Simulation summary

| Crystal | Symmetry | System | Method | Remark | EA [eV] | observed |
|---|---|---|---|---|---|---|
| C1 Ge1 Si2(1 0 0) slab | Pmn2_1, no. 31 | 10.0 Å thick film | PBE | - | 4.46 | - |
| GeSi5 | P3m1 | (11-20) surface, 5.9 Å film, hydrogen-capped | PBE0@PBE | - | 2.75 | - |
| stannous fluoride(0 0 1) slab | P4_12_12, no. 92 | 19.3 Å thick film | PBE0@PBE | - | 2.00 | - |
| orthorhombic germanium monosulfide | - | freestanding sheet, 2-layer slab | r2SCAN | - | 3.44 | GeS (Pnma): electron affinity = 4.11 eV (photoemission ionisation energy minus band gap) |
| Ge1 Sn1(0001) slab | R-3m, no. 166 | 21.5-Å-thick slab passivated with hydrogen | LDA | - | 4.19 | - |
| 6H-zinc sulfide(10-10) slab | - | 10.9 Å thick film | r2SCAN | - | 3.88 | ZnS (zincblende, F-43m): electron affinity = 3.9 eV |
| Cd5 Se1 Te4(0 1 0) slab | R3m, no. 160 | 6.8 Å thick film | r2SCAN | - | 3.62 | - |
| Ag1 Br1 Ga1 N1(11-20) slab | R3m, no. 160 | 5.0 Å thick film | PBEsol | - | 4.84 | - |
| Al1 As4 Ga1 In2(0 1 0) slab | Cm, no. 8 | 6.3 Å thick film | MS2 | - | 4.66 | - |
| As1 Li1 Se2(0 1 0) slab | Cc, no. 9 | 13.5 Å thick film | PW91 | - | 4.49 | - |
| S3 Se1 Te1 Zn5(0 1 0) slab | Imm2, no. 44 | 5.9 Å thick film | PBEsol | - | 3.75 | - |
| alumina(11-20) slab | R-3, no. 148 | 9.6 Å thick film | PBEsol | - | 3.72 | Al2O3 (phase not stated): electron affinity = 1 eV |
| HfTiSe4 | I41/amd | (110) surface, 9.3 Å film | LDA | - | 5.38 | - |
| 2H beta-gallium selenide | - | freestanding sheet, 2-layer slab | optB86b-vdW | - | 4.19 | GaSe (phase not stated): electron affinity = 3.35 eV |
| Al1 Ga1 N2(11-20) slab | P3m1, no. 156 | 9.5 Å thick film | PBE | - | 3.58 | - |
| alpha-quartz germanium dioxide(0001) slab | P3_221, no. 154 | 7.6 Å thick film | HSEsol | - | 4.99 | - |
| aluminum chloride | C2/m, no. 12 | freestanding sheet, 3-layer slab | PBE+D3 | - | 2.53 | - |
| Li2PbGeS4 | I-42m | (100) surface, 13.0 Å film | PBEsol | - | 4.23 | - |
| B1 aluminum nitride(0 0 1) slab | - | 4.0 Å thick film | PBEsol+D3 | - | 1.93 | AlN (phase not stated): electron affinity = 1.9 eV (clean surface, approximate) |
| Ge1 Si1(0 1 0) slab | Amm2, no. 38 | 9.9-Å-thick slab passivated with hydrogen | LDA | - | 3.67 | - |
| SbAsO4 | P21/m | sheet, 2 layers | PBEsol+D3(BJ) | - | 2.78 | - |
| Hf1 S1 Se1 | P2/m, no. 10 | freestanding sheet, 2-layer slab | HSE06@PBE | - | 4.89 | - |
| Ge1 S2 Sb2 Te2 | R3m, no. 160 | freestanding sheet, 1 layer thick | r²SCAN+rVV10 | doubtful | 5.25 | - |
| Al3 As1 P2(11-20) slab | P3m1, no. 156 | 9.9 Å thick film | AM05 | - | 4.47 | - |
| Cd1 Mg1 S2(11-20) slab | P3m1, no. 156 | 8.2 Å thick film | revPBE+D3 | - | 3.80 | - |
| wurtzite ZnO | P63mc | (10-10) surface, 8.4 Å film | PBEsol | - | 4.86 | electron affinity = 4.6 eV (single crystal, (10-10) face, sputtered and annealed, extrapolated to time zero after annealing, ARUPS) |
| In3P2As | P3m1 | (11-20) surface, 8.4 Å film | WC | - | 4.03 | - |
| zirconium titanate(1 0 0) slab | Pmn2_1, no. 31 | 3.9 Å thick film | PBEsol | - | 3.38 | - |
| N2 Pb1 Si1 | P3m1, no. 156 | freestanding sheet, 1 layer thick | LDA | doubtful | 4.99 | - |
| O2 Pb1 Zn1(0 1 0) slab | P2_1/m, no. 11 | 16.5 Å thick film | r2SCAN | doubtful: the cells may differ in a second way, such as a distortion that only some of them made, so their differences needn't come from the stated change | 2.92 | - |
| PbSnS2 | P21/m | sheet, 3 layers | rev-vdW-DF2 | doubtful | 3.77 | - |
| Hf3S4Se2 | - | sheet | PBE | - | 5.04 | - |